HSE06 hybrid DFT predicts that Cs3Ag3P2 (Cmcm) has a theoretical bandgap of 1.69 eV.

r2SCAN+rVV10 gives chalcopyrite InGaP2 (I-42d) a theoretical bandgap of 1.64 eV. In experiments on In0.5Ga0.5P (alloy), the band gap is 1.99 eV (13 K, direct).

r2SCAN meta-GGA gives DyO(OH) (P21/m) (remark: 4f levels left out) a theoretical bandgap of 4.66 eV.

HSE06 hybrid DFT gives Sr3Sc2O5Cl2 (Cmmm) a theoretical bandgap of 5.36 eV.

HSE06+D3 predicts that β-Cu2HgI4 (I-42m) has a theoretical bandgap of 1.86 eV. As measured, Cu2HgI4 (I-42m) has a band gap of 1.96 eV (film, optical measurement).

r2SCAN meta-GGA predicts that WNi2Ir (Pmn21) has a theoretical bandgap of 0.00 eV.

r2SCAN+rVV10 predicts that Sb2C4O3 (P-3) has a theoretical bandgap of 0.00 eV.

HSEsol predicts that tetragonal CsPbBr3 has a theoretical bandgap of 2.26 eV.

HSE06 hybrid DFT predicts that Ba6Ho3AlO12 (R-3) (remark: 4f levels left out) has a theoretical bandgap of 4.89 eV.

r2SCAN+rVV10 predicts that Zr2N (P42/mnm) has a theoretical bandgap of 0.00 eV.

HSE06 hybrid DFT gives NaMnF3 (P1) a theoretical bandgap of 4.53 eV.

HSE06 hybrid DFT predicts that double perovskite Rb2KScF6 (Fm-3m) has a theoretical bandgap of 8.68 eV.

HSE06 hybrid DFT gives KMn4AsTe3 (Amm2) a theoretical bandgap of 2.05 eV.

HSE06 hybrid DFT gives BaSiO3 (Pnma) a theoretical bandgap of 5.93 eV.

r2SCANh gives Ba2BiTaO6 (R-3) a theoretical bandgap of 3.56 eV. In experiments on Ba2BiTaO6 (R-3), the band gap is 3.2 eV (film, 40 nm, optical absorption).

HSE06 hybrid DFT predicts that CsTeF7 (R3) has a theoretical bandgap of 5.89 eV.